{"compound": "tantalum disilicide", "space_group": "P6/mmm, No. 191", "method": "PBE", "calculated band gap [eV]": 0.0, "measured": "TaSi2 (P6422): band gap = 0 eV (a metal, no gap)"}
{"compound": "Ba3BPO3", "space_group": "P63/mmc", "system": "+2% biaxial strain in the (0001) plane, other dimensions held", "method": "PBEsol", "remark": "without LO-TO splitting", "maximum zone-center phonon frequency (no LO-TO splitting) [cm-1]": 1159}
{"compound": "Ge₇Si", "space_group": "C2/m, No. 12", "system": "-0.5% equibiaxial strain in (001)", "method": "GFN1-xTB (tight binding)", "mean atomic volume [A^3/atom]": 24}
{"compound": "VGe3", "space_group": "Pm-3n", "method": "PBEsol", "total magnetic moment per atom [Bohr magnetons per atom]": 0.4}